DFT results

barium iron antimonide (BaFe2Sb2) (#139); r²SCAN (remark: not the ground state; doubtful: it relaxed to a cell whose proportions differ from the given one's by over 8%); density of states within about 0.2 eV of the Fermi level: 0.579 states/eV per atom; spin polarisation near the Fermi level: -17.88 %; largest spin moment on one atom: 3.083 μB
intermetallic La4AlGa3 (#8), biaxially strained by +1% in the (001) plane; r²SCAN; lattice constant a: 9.347 Å; lattice constant b: 8.622 Å; lattice constant c: 6.185 Å; density: 5.704 g/cm³; mean distance to the nearest neighbour: 2.954 Å; shortest distance from Ga to its first shell of neighbours: 2.634 Å
intermetallic BaYIn2 (#123); GGA-PBEsol; bulk modulus: 41 GPa
SnGeSi (#164), biaxially strained by +3% in the (0001) plane; rSCAN; density of states within about 0.2 eV of the Fermi level: 0.042 states/eV per atom
intermetallic MgCdInBi (#47), -0.8% [001] uniaxial strain; MACE-MPA-0 (machine-learned potential) (remark: doubtful: it relaxed to a cell whose proportions differ from the given one's by over 8%); energy relative to the unstrained cell: 0.104 meV/atom; uniaxial stress, positive in tension: -0.153 GPa
C40 VSi2 (#180); rMS-RPBEl; volume: 12.7 Å³/atom [expt.: volume 12.82 Å³/atom (diffraction)]
Ga2CuLiSe2S2 (#5); r²SCAN (remark: without LO-TO splitting); highest zone-center phonon: 398 cm-1
calcium sulfide (CaS3) (#41); HSE06; formation energy: -1.04 eV/atom
cadmium arsenide (CdAs2) (#98), -1.6% [110] uniaxial strain; r²SCAN; lattice constant a: 7.985 Å; lattice constant c: 4.742 Å; density: 5.762 g/cm³; mean distance to the nearest neighbour: 2.533 Å; shortest distance from Cd to its first shell of neighbours: 2.711 Å; longest distance from Cd to its first shell of neighbours: 2.723 Å [expt.: unstrained CdAs2 (I4122): a = 7.954, c = 4.678 Å, density 5.8 g/cm³ (directly measured)]
intermetallic Au5In (#155); HSE06; computed band gap: 0.00 eV
Ga5PAsSb3 (#44); GGA-PBEsol; lowest optical phonon at the zone centre (negative if imaginary): 44.75 cm⁻¹; mean lattice thermal conductivity at 300 K: 14.08 W/(m K); mean lattice thermal conductivity at 300 K with a single isotope of each element: 14.29 W/(m K)
Tl2MnSnS4 (I-42m); r²SCAN; highest zone-centre vibration of the computed cell: 356.3 cm⁻¹
Sc3InN4 (C2/m); r²SCAN; volume: 11.7 Å³/atom
silver zinc vanadium sulfide (AgZnVS4) (#82); B3PW91; computed band gap: 1.47 eV
ZnRuNa2C6N6 (#225); GGA-PBEsol; volume: 18.2 Å³/atom
gallium sulfide (Ga2S5) (#12); r2SCAN+D3(BJ); computed band gap: 1.66 eV
MgScNO (P4/mmm), +1.2% uniaxial strain along [001]; GGA-PBEsol; energy relative to the unstrained cell: 1.274 meV/atom; uniaxial stress, positive in tension: 3.431 GPa
Rh4Bi4Se3S (R3), +1.6% uniaxial strain along [11-20]; r²SCAN; energy relative to the unstrained cell: 2.462 meV/atom; uniaxial stress, positive in tension: 2.339 GPa
strontium zinc cadmium fluoride (SrZnCdF6) (#149), biaxially strained by +2% in the (0001) plane; r²SCAN; volume: 15.4 Å³/atom
intermetallic WRuPtPd (#47); GGA-PBEsol; lowest optical phonon at the zone centre (negative if imaginary): 51.82 cm⁻¹
indium gallium aluminum antimonide (InGa2Al3Sb6) (#156); GGA-PBEsol; lowest optical phonon at the zone centre (negative if imaginary): 27.04 cm⁻¹
Zn4BeSeTe4 (#44), biaxially strained by +1.5% in the (100) plane; HSE06; computed smallest direct gap: 2.209 eV
ZrPt2Ag (I4/mmm); LAK; volume: 17.7 Å³/atom
Rb2K2Cs4Se3S (#42); GGA-PBEsol; bulk modulus: 15 GPa
cesium osmium fluoride (CsOsF6) (#148); r²SCAN (remark: doubtful: two programs disagree under PBEsol); volume: 17.8 Å³/atom
Ti2Co (I4/mcm), on the lattice of Zr2Co; r²SCAN (remark: without LO-TO splitting); highest zone-center phonon: 216 cm-1
Cu2GeTe3 (#44), biaxially strained by -1% in the (010) plane; r²SCAN; density of states within about 0.2 eV of the Fermi level: 0.142 states/eV per atom; energy relative to the unstrained cell: 1.803 meV/atom; mean in-plane stress, positive in tension: -1.104 GPa
lutetium niobium oxide (LuNbO4) (#12), constrained to the GaNbO4 lattice; HSE06; computed band gap: 5.16 eV
copper cadmium aluminum sulfide (CuCdAlS3) (#8), biaxially strained by +1% in the (001) plane; optB88-vdW; computed band gap: 0.77 eV
Th3P4-type Zr3N4, biaxially strained by -0.5% in the (110) plane; HSE06; density: 7.208 g/cm³; mean distance to the nearest neighbour: 2.206 Å; shortest distance from N to its first shell of neighbours: 2.204 Å; longest distance from N to its first shell of neighbours: 2.627 Å; strain normal to the (110) plane: 0.352 % [expt.: unstrained Zr3N4 (cubic (c-Zr3N4), I-43d): density 7.15 g/cm³]
HfTa2O4 (I41/amd); PET-OMat-S (machine-learned potential) (remark: doubtful: this method may have relaxed the cell to another structure than the given one; without LO-TO splitting); highest zone-center phonon: 613 cm-1
W2CrS4Se2 (P3m1); rVV10; electron effective mass: 1.59 m_e